{"formula": "Sn3Ge2SiN8", "sg": "R3m", "case": "external pressure of 3 GPa", "xc": "r2SCAN", "calculated Eg (direct) [eV]": 1.231}
{"formula": "Ga2BaSe4", "sg": "I4/m", "xc": "SCAN", "calculated Eg (direct) [eV]": 2.916}
{"formula": "Cs2RbPF6", "sg": "Fm-3m", "case": "on the lattice of Cs2RbAsF6", "xc": "SOGGA", "calculated Eg (direct) [eV]": 3.802}
{"formula": "In2BN2P", "sg": "Imm2", "xc": "HSE12s", "calculated Eg (direct) [eV]": 0.814}
{"formula": "InNaAs2O7", "sg": "C2", "xc": "DD-RSH-CAM", "calculated Eg (direct) [eV]": 6.958}
{"formula": "Y6C3Se2S", "sg": "C2/m", "xc": "r2SCAN+SOC", "remark": "doubtful: the gap is so narrow that the bands may be crossed or inverted", "calculated Eg (direct) [eV]": 0.448}
{"formula": "Hg4PbSe4Te", "sg": "I-4m2", "xc": "GW (G₀W₀@HSE06)", "calculated Eg (direct) [eV]": 0.476}
{"formula": "GaAlB2P4", "sg": "Pm", "case": "-1.6% biaxial strain in the (100) plane", "xc": "PBE0", "calculated Eg (direct) [eV]": 1.757, "E(ε) − E(0) [meV atom⁻¹]": 7.422, "mean in-plane stress σ∥ (positive = tensile) [GPa]": -4.808}
{"formula": "ZnMg3O4", "sg": "P3m1", "case": "uniaxial strain ∥ [0001]: +2%, transverse dimensions constant", "xc": "PBEsol0", "calculated Eg (direct) [eV]": 4.362}
{"formula": "Al2GaInN4", "sg": "R-3m", "xc": "PBEsol", "calculated Eg (direct) [eV]": 2.449}
{"formula": "In3GaP4", "sg": "P-4m2", "case": "on the lattice of In3GaAs4", "xc": "r2SCAN", "calculated Eg (direct) [eV]": 0.532, "measured": "In0.75Ga0.25P (P63mc): band gap 1.6 eV (nanostructure, 10 K, photoluminescence assigned to band-to-band emission)"}
{"formula": "AuLa2LiO2Se2", "sg": "P-4m2", "case": "under biaxial strain of +0.8% in the (001) plane", "xc": "revPBE0", "calculated Eg (direct) [eV]": 2.885}
{"formula": "AlBN2", "sg": "R3m", "case": "+1.5% [0001] uniaxial strain", "xc": "N12-SX", "calculated Eg (direct) [eV]": 5.094}
{"formula": "ZrSiC2", "sg": "P63mc", "case": "under biaxial strain of -0.75% in the (0001) plane", "xc": "M11", "calculated Eg (direct) [eV]": 5.899}
{"formula": "HgBeS2", "sg": "I-42d", "xc": "TPSS", "calculated Eg (direct) [eV]": 1.603}
{"formula": "CdAu2GeS3Se", "sg": "Cm", "xc": "PBEsol", "calculated Eg (direct) [eV]": 0.475}
{"formula": "BiAlF6", "sg": "R-3", "case": "on the lattice of BiGaF6", "xc": "LDA", "calculated Eg (direct) [eV]": 5.532}
{"formula": "AlGa5P2As4", "sg": "R3", "case": "+3.6% [1-100] uniaxial strain", "xc": "HSE06", "calculated Eg (direct) [eV]": 1.290, "E(ε) − E(0) [meV atom⁻¹]": 10.79, "uniaxial stress (+ tensile, − compressive) [GPa]": 4.269}
{"formula": "bcc SF6", "sg": "Im-3m", "case": "at 4 GPa", "xc": "HSE06+D3", "calculated Eg (direct) [eV]": 9.447}
{"formula": "YAgO2", "sg": "P63/mmc", "case": "in the unit cell of KYO2", "xc": "r2SCAN", "calculated Eg (direct) [eV]": 1.703}
{"formula": "AlZnNO", "sg": "Pmc21", "xc": "vdW-DF3-opt1", "calculated Eg (direct) [eV]": 2.342}
{"formula": "α-nitrogen", "sg": "Pa-3", "case": "external pressure of 3 GPa", "xc": "vdW-DF-cx", "calculated Eg (direct) [eV]": 6.546, "measured": "N2 (Pa-3): optical gap 8.5 eV (film, 6 K, VUV absorption)"}
{"formula": "Cs2TlCl3", "sg": "Immm", "case": "+1.5% biaxial strain in the (001) plane", "xc": "SCAN0", "calculated Eg (direct) [eV]": 6.085}
{"formula": "PtCa2Se", "sg": "P4/mmm", "xc": "r2SCAN", "calculated Eg (direct) [eV]": 1.356}